Computed values

Q: What does r2SCAN give for orthorhombic intermetallic Y$_5$MgRh$_6$ [Immm]?
A: The unscreened Drude plasma frequency ħω_p is 4.19 eV, the lowest unscreened intraband plasma energy over electric-field directions is 3.75 eV, the first (lowest) plasmon energy is 11.78 eV, the localised surface plasmon Q factor (−ε$_1$/ε$_2$) for 633 nm light is 0.46, the total solar absorptance of an opaque surface is 40 % and the T$_{vis}$ of a 10 nm film is 43 %.

Q: What does HSE06 give for tetragonal F8 Fr3 Te1 [I-42m]?
A: The calculated smallest direct gap is 1.50 eV.

Task: estimate the r2SCAN+U shifted to the HSE06 gap result for melilite-type Sr$_2$MnGe$_2$O$_7$.
Answer: lowest photon energy with direct absorption coefficient α$_{dir}$ ≥ 1 μm⁻¹ 3.75 eV, calculated optical absorption onset relative to E$_g$ 0.30 eV, lowest photon energy with direct absorption coefficient α$_{dir}$ ≥ 10 μm⁻¹ 6.08 eV, direct contribution to the absorption coefficient at 589 nm 0.00 per μm and ideal solar cell efficiency for a 0.5 μm thick absorber with direct absorption only 0.6 %

As measured, LaOS (Cmce) has an optical gap of 2.56 eV (the onset of absorption within the sulphur pairs, at an unstated temperature, by diffuse reflectance, on a powder).
Q: What does HSE06 give for LaOS [Cmce]?
A: The calculated electronic band gap is 2.50 eV.

Q: What does r2SCAN+rVV10 give for monoclinic Rb$_3$Dy$_2$TmS$_6$ (rubidium dysprosium thulium sulfide) [C2/m]?
A: The hole effective mass along b is 0.63 mₑ, the hole effective mass along the a axis is 0.64 mₑ and the out-of-plane hole effective mass (⊥ ab) is 4.5 mₑ.

Task: estimate the r2SCAN shifted to the HSE06 gap result for monoclinic Na$_3$InV$_2$O$_8$ (sodium indium vanadium oxide) [C2/m].
Answer: refractive index in the long-wavelength limit 1.87, high-frequency dielectric constant 3.49, refractive index at 589 nm 1.91, optical birefringence (λ → ∞) 0.053, 589 nm birefringence 0.056 and Abbe's number 29

Task: estimate the r2SCAN result for hexagonal intermetallic La$_{10}$In$_3$Sn$_3$ [P-62m].
Answer: Drude plasma frequency 1.37 eV, v$_F$,rms 2.01 ×10⁵ m/s, ρλ 56.6 ×10⁻¹⁶ Ω m², ω$_p$,min 1.07 eV, ħω_p (max) 1.84 eV and ρλ along the most favorable axis 34.0 ×10⁻¹⁶ Ω m²

Task: estimate the r2SCAN+rVV10 result for trigonal Ag1 B2 Br8 Cs1 [P-3].
Answer: conduction-band effective mass 0.50 mₑ

Task: estimate the r2SCAN result for MnAl5 [P-62m].
Answer: formation energy from the elements -0.09 eV per atom

Q: What does r2SCAN give for monoclinic C4 N3 Zr8 [C2/m]?
A: The single-crystal elastic constant C46 is 0.3 GPa.

Q: What does r2SCAN+U give for trigonal CsBaPuCl$_6$ (cesium barium plutonium chloride) [P-31c]?
A: The size of the spin moment per plutonium atom with spin-orbit interaction included is 4.56 Bohr magnetons and the net spin moment μ$_S$ from a spin-orbit calculation is 4.86 μB per formula unit.

Task: estimate the r2SCAN+rVV10 result for CsK2PuCl6 [R3].
Answer: magnetic moment 0.50 Bohr magnetons per atom

Task: estimate the r2SCAN+rVV10 result for triclinic C14H11ErN2O11 [No. 2].
Answer: H–O nearest-neighbor distance 0.97 Å, H–C nearest-neighbor distance 1.08 Å, C–O nearest-neighbor distance 1.22 Å, N–C nearest-neighbor distance 1.33 Å, d$_{NN}$(C–C) 1.38 Å and Er–O nearest-neighbor distance 2.32 Å

Task: estimate the r2SCAN result for Ca3Rh2Si2 [Pbcm].
Answer: average volume per atom 20.9 Å³ per atom

Q: What does r2SCAN give for the 121Sb Mössbauer resonance in trigonal Al2 O7 Sb2 Tl2 [P-3m1]?
A: The δ(Sb) relative to InSb is -1.10 mm/s, the nuclear quadrupole coupling constant of antimony is 14.91 mm/s, the EFG V$_{zz}$ (Sb) is -34.0 ×10²¹ V/m² and the EFG asymmetry (Sb) is 0.00.

Q: What does r2SCAN give for orthorhombic La$_3$Pd$_4$Si$_4$ (lanthanum palladium silicide) [Immm]?
A: The product of resistivity and electron mean free path along the least favourable axis is 28.0 ×10⁻¹⁶ Ω m².